Simulation summary

1. NiCoFe2 (P-6m2, #187), (11-20) plane strained biaxially by +1%: PET-OMat-S (machine-learned potential) volume 10.4 Å³ per atom
2. Zn3Sb2 (Pn-3m, #224): r2SCAN volume 24.8 Å³ per atom
3. Ge2SnSe2Te (I4/mmm, #139): PET-OMat-S (machine-learned potential) volume 26.5 Å³ per atom
4. MgMn2Se3 (Cmcm), +1.5% biaxial strain in the (001) plane: PBE volume 20.3 Å³ per atom
5. ordered Si0.5Ge0.5 (C2/c, #15), under 1.5 GPa pressure: PBEsol volume 21.1 Å³ per atom
6. Co13YEu2C2 (P6/mmm, #191): PBE+U volume 13.0 Å³ per atom
7. Co3Ru (R-3m, #166), (0001) plane strained biaxially by -3%: PBEsol volume 10.7 Å³ per atom
8. ordered In0.5Al0.5P (P-4m2, #115), -1% [001] uniaxial strain: GFN1-xTB (tight binding) volume 23.7 Å³ per atom
9. HfSTe (P-3m1, #164): rev-vdW-DF2 volume 25.9 Å³ per atom
10. tetragonal WSi2 (I4/mmm), -2.4% uniaxial strain along [110]: PBEsol volume 13.2 Å³ per atom; vs lab value: unstrained WSi2 (I4/mmm): volume = 13.48 Å³/atom (diffraction)
11. Sn2Ag3Co3 (R-3m, #166): PBEsol volume 15.3 Å³ per atom
12. NiPtGe2 (Pmn2_1, #31), (001) plane strained biaxially by -0.5%: PET-OMat-S (machine-learned potential) volume 15.4 Å³ per atom
13. PbGe7 (P3m1, #156): PET-MAD-S 1.6 (machine-learned potential) volume 25.3 Å³ per atom
14. CoNi4Si10 (R-3m), -2.25% uniaxial strain along [0001]: r2SCAN volume 12.6 Å³ per atom
15. Cr2AgK3O8 (P-3m1, #164): PBE volume 16.7 Å³ per atom
16. InPt5As (P4/mmm, #123): SevenNet-l3i5 (machine-learned potential) volume 16.9 Å³ per atom
17. B3N2P (Imm2, #44): PBE volume 7.8 Å³ per atom
18. lisitsynite (KBSi2O6), under 3 GPa pressure: r2SCAN+D3(BJ)-ATM volume 11.6 Å³ per atom; vs lab value: KBSi2O6 (P212121) at ambient pressure: volume = 12.23 Å³/atom (diffraction)
19. ZnPb3S4 (R-3m, #166), under 6 GPa pressure: r2SCAN volume 21.9 Å³ per atom
20. BaLiB3S6 (Cc, #9), (001) plane strained biaxially by +2%: PET-OMat-S (machine-learned potential) volume 23.8 Å³ per atom; vs lab value: unstrained BaLiB3S6 (Cc): volume = 22.00 Å³/atom (diffraction)
21. MgSiAs2O8 (Amm2, #38), -1% [010] uniaxial strain: r2SCAN volume 11.1 Å³ per atom
22. cubic SnSrO3: PBEsol volume 13.7 Å³ per atom; vs lab value: SnSrO3 (Pnma): volume = 13.13 Å³/atom (diffraction)
23. Pd4Sr2As2SbP (P4mm, #99): r2SCAN volume 20.3 Å³ per atom
24. LT-PtTiGe, +0.8% [001] uniaxial strain: PET-OMAD-S (machine-learned potential) volume 17.3 Å³ per atom